DFT (PBE) predicts that AlIn₂PAs₂ in No. 8 has a lattice constant a of 13.92 Å, a lattice constant b of 4.212 Å, a lattice constant c of 5.954 Å, a density of 4.597 g/cm³, a mean distance to the nearest neighbour of 2.486 Å and a β of the conventional cell of 115.2 °.
DFT (LDA) gives ordered Zr₀.₅Hf₀.₅O₂ in No. 65 a lattice constant a of 6.779 Å, a lattice constant b of 6.793 Å, a lattice constant c of 3.204 Å, a density of 7.512 g/cm³, a mean distance to the nearest neighbour of 2.066 Å and a mean distance from Hf to its 6 nearest neighbours of 2.066 Å.
DFT (PBEsol) gives Co₂FeMn in No. 44 a lattice constant a of 2.801 Å, a lattice constant b of 3.962 Å, a lattice constant c of 8.038 Å, a density of 8.512 g/cm³, a mean distance to the nearest neighbour of 2.422 Å and a shortest distance between two atoms of 2.418 Å.
DFT (PBEsol) predicts that Ga at the Al position in Al₃In₃SbP₂As₃ in No. 157 (1 in every 9 substituted) has a lattice constant a of 7.178 Å, a lattice constant c of 6.824 Å, a mean distance from the doped site to its 4 nearest neighbours of 2.495 Å and a change in volume per atom of -0.036 %.
DFT (r2SCAN) gives ordered Hf₀.₇₅Zr₀.₂₅C in No. 47 a lattice constant a of 3.294 Å, a lattice constant b of 4.659 Å and a lattice constant c of 6.588 Å.
DFT (PBEsol) predicts that P substituting for Te (site 1 of 5) in a sheet of BiSb3SeTe5 (20% P) has a lattice constant a of 4.072 Å, a lattice constant b of 7.081 Å, a height between the outermost atoms of 7.596 Å, a mean distance from the doped site to its 3 nearest neighbours of 2.643 Å and a change in area per atom of -6.153 %.
DFT (PBEsol) gives ZnMg₂O₃ in No. 11 a lattice constant a of 5.174 Å, a lattice constant b of 2.996 Å, a lattice constant c of 7.329 Å, a density of 4.735 g/cm³, a mean distance to the nearest neighbour of 2.104 Å and a β of the conventional cell of 90.07 °.
DFT (PBEsol) predicts that CoCu4 in C2/m has a lattice constant a of 8.337 Å, a lattice constant b of 2.472 Å, a lattice constant c of 6.167 Å, a density of 9.335 g/cm³, a mean distance to the nearest neighbour of 2.472 Å and a β of the conventional cell of 118.8 °.
DFT (PBEsol) predicts that ordered Mg₀.₈Zn₀.₂O in No. 12 has a lattice constant a of 9.900 Å, a lattice constant b of 2.989 Å, a lattice constant c of 7.312 Å and a β of the conventional cell of 119.5 °.
DFT (PBE) predicts that MoTaN in No. 129 has a lattice constant a of 3.092 Å and a lattice constant c of 7.827 Å. Experimentally, it has a = 3.081, c = 7.8 Å (diffraction).
PBE+D3(BJ) predicts that PtSn₂S₆ in No. 164 has a lattice constant a of 3.631 Å and a lattice constant c of 16.42 Å.
DFT (PBE) gives Mo at the Ta position (5-fold site) in NbTaO₅ in No. 25 (1 in every 4 substituted) a lattice constant a of 3.833 Å, a lattice constant b of 7.408 Å, a lattice constant c of 6.244 Å, a mean distance from the doped site to its 5 nearest neighbours of 1.898 Å and a change in volume per atom of -0.242 %.
DFT (PBEsol) predicts that FeSi-type CoSi has a lattice constant a of 4.386 Å, a density of 6.849 g/cm³, a mean distance to the nearest neighbour of 2.298 Å and a shortest distance between two atoms of 2.298 Å. Experiment gives it a = 4.438 Å (cubic chiral CoSi (B20)) and a density of 6.6 g/cm³ (cubic).
DFT (PBE) gives Sn₂AuNi in No. 164 a lattice constant a of 4.171 Å, a lattice constant c of 5.369 Å, a density of 10.12 g/cm³, a mean distance to the nearest neighbour of 2.667 Å and a shortest distance between two atoms of 2.661 Å. In experiments on it, a = 4.124, c = 5.292 Å (single crystal, X-ray diffraction).
DFT (PBE) predicts that La2RuFeSi2 in P-4m2 has a lattice constant a of 4.177 Å, a lattice constant c of 7.198 Å, a density of 6.490 g/cm³, a mean distance to the nearest neighbour of 2.617 Å and a mean distance from Fe to its 4 nearest neighbours of 2.390 Å.
DFT (PBEsol) gives NiCoSi₄ in No. 123 a lattice constant a of 3.773 Å, a lattice constant c of 5.323 Å, a density of 5.039 g/cm³, a mean distance to the nearest neighbour of 2.300 Å and a shortest distance between two atoms of 2.296 Å.